First-principles data

| compound | symmetry | case | functional | remark | result | measured |
|---|---|---|---|---|---|---|
| GaBNAs | #156 | - | GGA-PBEsol | - | cell volume per atom 12.7 Å³ per atom | - |
| HfTaW₄ | #216 | in the HfZrW₄ lattice | GGA-PBE | - | density of states within about 0.2 eV of the Fermi energy 0.468 states/eV per atom | - |
| MoReS2Se2 | P-6m2 | - | r2SCAN+D3(BJ) | - | lattice parameter along the a axis 3.195 Å; c-axis lattice parameter 12.70 Å; density 7.458 g cm⁻³; mean distance to the closest neighbouring atom 2.463 Å; shortest bond length from S to its first coordination sphere 2.409 Å; maximum distance from S to its first-shell neighbors 2.409 Å | - |
| Rb₂PdTe₂ | #71 | (001) biaxial strain, ε∥ = +3%, ε⊥ = 0 | DFT-LDA | without LO-TO splitting | highest optical phonon frequency at Γ 193 cm-1 | - |
| In₃GaSe₄ | #8 | uniaxially strained by +1.2% along [010] | PBE+D3(BJ) | - | lowest optical-branch frequency at the BZ center (negative for an imaginary mode) 40.90 cm-1 | - |
| RuNi₃CuAl₅ | #99 | - | SevenNet-0 (machine-learned potential) | without LO-TO splitting | highest optical phonon frequency at Γ 341 cm-1 | - |
| Mn2FeNbO6 | R3 | - | MACE-MPA-0 (machine-learned potential) | not the ground state | cell volume per atom 11.8 Å³ per atom | - |
| HfZrN | #6 | -0.75% equibiaxial strain in (001) | r²SCAN | - | lattice parameter along the a axis 5.432 Å; lattice constant b 3.236 Å; c-axis lattice parameter 10.62 Å; density 10.09 g cm⁻³; mean distance to the closest neighbouring atom 2.233 Å; shortest bond length from Hf to its first coordination sphere 2.211 Å | - |
| WMoS2Se2 | Cm | +1.6% uniaxial strain along [010], other dimensions held | HSE06@PBE | - | calculated energy gap 1.20 eV | WMoS2Se2 (alloy, P63/mmc): optical gap = 1.74 eV (nanostructure, UV-Vis absorbance) |
| hcp Li | #194 | +5.4% shear, axes [112̄0] and [11̄00] | RPBE | - | calculated energy gap 0.00 eV | unstrained Li (bcc, Im-3m): band gap = 0 eV (a metal, no gap) |
| NbSe2F | P4/mmm | - | SevenNet-l3i5 (machine-learned potential) | - | lowest optical-branch frequency at the BZ center (negative for an imaginary mode) -93.53 cm-1 | - |
| CdMg4O5 | I-4m2 | +1.6% biaxial strain in the (001) plane, other dimensions held | r²SCAN | doubtful | harmonic mean of the directional hole effective masses 1.621 m₀ | - |
| VNb2TaO8 | Cmm2 | -0.5% biaxial strain in the (001) plane | r²SCAN | - | net magnetic moment μ 0.33 Bohr magnetons per atom | - |
| GaTaS₂Se₂ | #6 | - | GGA-PBEsol | - | calculated energy gap 0.00 eV | - |
| Ta₂W₃Ge₂Si₈ | #42 | +3% equibiaxial strain in (001) | r²SCAN | - | cell volume per atom 14.9 Å³ per atom | - |
| ZrPI | - | sheet, +2% biaxial strain in its plane | r²SCAN | without LO-TO splitting | highest optical phonon frequency at Γ 296 cm-1 | - |